Simulation summary

Crystal  Symmetry  System  measured  Method  Remark  Result
Y2ScInN4  R3m  -  -  DFT-PBEsol  -  mean atomic volume 13.1 Å³/atom
CrNiAs  P-62m  -3.6% biaxial strain in the (0001) plane, other dimensions held  unstrained CrNiAs (P-62m): ordered moment 1.25 μB (powder, for Cr, neutron diffraction)  DFT-PBE  -  maximum site-projected spin moment 2.526 μ_B; mean biaxial stress (tension positive) -12.47 GPa
CuInO2 (copper indium oxide)  R3m  +1.5% uniaxial strain along [11-20], other dimensions held  -  DFT-PBEsol  -  computed energy band gap 0.00 eV
Pd2Co3  R-3m  -0.8% biaxial strain in the (001) plane  -  MEAM (force field)  -  strain energy 1.765 meV/atom; mean biaxial stress (tension positive) -2.840 GPa
PbBi  P-6m2  -  -  DFT-PBE  -  near-Fermi-level density of states (DOS, window half-width ≈ 0.2 eV) 0.587 states/eV per atom; mean magnitude of the group velocity on the Fermi surface 10.91 10⁵ m/s; ΔE relative to C2/m -46.72 meV/atom
Bi2TiScO6  Amm2  on the lattice of Bi2TiAlO6  -  DFT-PBEsol  -  near-Fermi-level density of states (DOS, window half-width ≈ 0.2 eV) 0.297 states/eV per atom
YTaBr7Cl  P1  +2.4% biaxial strain in the (100) plane  -  PBE+D3(BJ)  -  unit-cell parameter a 6.467 Å; b-axis length 6.706 Å; lattice constant c 7.967 Å; density 4.342 g/cm^3; mean distance to the closest neighbouring atom 2.537 Å; shortest Cl–X distance (X in the first shell) 2.402 Å
ordered Cd0.5Zn0.5Bi2  F222  -  -  vdW-DF-cx  -  mean atomic volume 32.4 Å³/atom
PdAuSn8  C222  +0.8% uniaxial strain along [010]  -  DFT-PBEsol  -  near-Fermi-level density of states (DOS, window half-width ≈ 0.2 eV) 0.394 states/eV per atom; strain energy 0.342 meV/atom; σ (uniaxial, tension positive) 0.470 GPa
V5W5Si6  Cm  -  -  DFT-PBE  -  unit-cell parameter a 13.41 Å; b-axis length 4.951 Å; lattice constant c 9.467 Å; β (conventional cell) 134.8 degrees
Ga4PAsSb2  I-4  -  -  HSE06@PBE  -  computed min. direct gap 1.465 eV
SrPbTi2O6  Cmcm  -  -  RPBE  doubtful: it includes the strain energy of another functional's geometry  ΔE_f -2.50 eV atom⁻¹
CuZn3O4  C2/m  -  -  SevenNet-l3i5 (machine-learned potential)  -  B_0 126 GPa
AgSbBr4  R-3m  -  -  PET-MAD-S 1.6 (machine-learned potential)  doubtful: it includes the strain energy of another functional's geometry  ΔE_f -0.41 eV atom⁻¹
CaOsO2Se  P4/mmm  on the lattice of CaOsO2S  -  DFT-PBE  -  maximum site-projected spin moment 0.099 μ_B
1T-hafnium disulphide  P-3m1  -3% biaxial strain in the (0001) plane  unstrained HfS2 (CdI2 type, P-3m1): electronic permittivity 5.3 (in the basal plane, 298 K, infrared reflectance); unstrained HfS2 (P-3m1): refractive index 2.49  PBE+D3(BJ)  -  lowest ω_opt(Γ) (< 0 if imaginary) 153.4 cm-1; orientationally averaged electronic relative permittivity ε_r,∞ 10.35; directionally averaged long-wavelength refractive index 3.218